DFT results

Q: What does rSCAN give for ZnSiO3 (space group R3c)?
A: The calculated bandgap is 4.59 eV.

Q: What does r²SCAN+D3(BJ)-ATM give for rhombohedral ordered In0.75Ga0.25Sb0.25As0.75 (space group R3m, No. 160) (remark: doubtful: the gap is so narrow that the bands may be crossed or inverted)?
A: The calculated bandgap is 0.10 eV.

Task: estimate the HSEsol result for cubic As4Ni3PdZn4 (space group P-43m, No. 215).
Answer: calculated bandgap 0.00 eV

Q: What does DFT (r2SCAN) give for rhombohedral AsLaSSr (space group R3m, No. 160) (under +5.4% shear between [11-20] and [0001])?
A: The calculated bandgap is 1.03 eV.

Q: What does r²SCANh give for tetragonal BaO6Ta2 (space group P4/mmm, No. 123) (in the SrTa2O6 lattice)?
A: The calculated bandgap is 3.60 eV.
In the lab, unstrained BaO6Ta2 (orthorhombic) shows a band gap of 4.1 eV.

Task: estimate the MN12-SX result for tetragonal BGaP2 (space group P-4m2, No. 115) (uniaxially strained by +1% along [001]).
Answer: calculated bandgap 1.00 eV

Q: What does LDA+U give for trigonal O9Sn2Sr3Ti (space group P-3m1, No. 164)?
A: The calculated bandgap is 3.00 eV.

Task: estimate the PBE0 result for trigonal HfS2Se2Sn (space group P-3m1, No. 164).
Answer: calculated bandgap 1.46 eV

Q: What does DFT (LDA) give for tetragonal ordered CdS0.2Te0.8 (space group I-4m2, No. 119)?
A: The calculated bandgap is 0.33 eV.

Task: estimate the DFT (r2SCAN) result for orthorhombic AsGa4NP2 (space group Pmm2, No. 25) (in the Ga4NP2Sb lattice).
Answer: calculated bandgap 0.36 eV

Q: What does hybrid DFT (HSE06) give for NiPdAg4 (space group Pmmm) (on the lattice of PtPdAg4)?
A: The calculated bandgap is 0.00 eV.

Task: estimate the PBE0-1/3 result for Cu2SiS2Te (space group Imm2).
Answer: calculated bandgap 2.81 eV

Task: estimate the hybrid DFT (HSE06) result for orthorhombic O3SrZn2 (space group Immm, No. 71) (-4.5% (001) biaxial strain).
Answer: calculated bandgap 2.83 eV

Task: estimate the hybrid DFT (HSE06) result for ZnO2 (space group Pa-3) (+3% biaxial strain in the (001) plane, other dimensions held).
Answer: calculated bandgap 4.19 eV
Experiment gives ZnO2 (Pa-3) a band gap of 4.6 eV (nanostructure, optical absorption).

Q: What does DFT (r2SCAN) give for tetragonal AgAuCdS4Si (space group I-4, No. 82)?
A: The calculated bandgap is 0.99 eV.

Task: estimate the HISS+SOC result for rhombohedral As5B2Ga3 (space group R3m, No. 160).
Answer: calculated bandgap 0.94 eV

Task: estimate the hybrid DFT (HSE06) result for Nb2GaC MAX phase (space group P63/mmc) (+1.5% biaxial strain in the (0001) plane, other dimensions held).
Answer: calculated bandgap 0.00 eV

Q: What does hybrid DFT (HSE06) give for hexagonal Pt2Te (space group P6_3/mmc, No. 194) (uniaxially strained by +3% along [1-100])?
A: The calculated bandgap is 0.00 eV.

Task: estimate the hybrid DFT (HSE06) result for orthorhombic Ge2Pt (space group Pnnm, No. 58) (-2% (001) biaxial strain).
Answer: calculated bandgap 0.00 eV
When unstrained Ge2Pt (Pnnm) is measured, the band gap is 0 eV (metallic, no gap).

Task: estimate the PBEsol+DMFT result for orthorhombic NiO2Sb (space group C222_1, No. 20) (uniaxially strained by +1% along [100]).
Answer: calculated bandgap 1.29 eV

Task: estimate the LAK result for tetragonal Ca2LiNSr (space group P4/mmm, No. 123).
Answer: calculated bandgap 0.00 eV

Q: What does hybrid DFT (HSE06) give for CoPt2Fe2 (space group I4mm)?
A: The calculated bandgap is 0.00 eV.

Q: What does DFT (r2SCAN) give for orthorhombic CaGeO8Sr5 (space group Immm, No. 71)?
A: The calculated bandgap is 2.19 eV.

Task: estimate the DFT-PBEsol result for rhombohedral P2Rb4Zn (space group R-3m, No. 166).
Answer: calculated bandgap 0.77 eV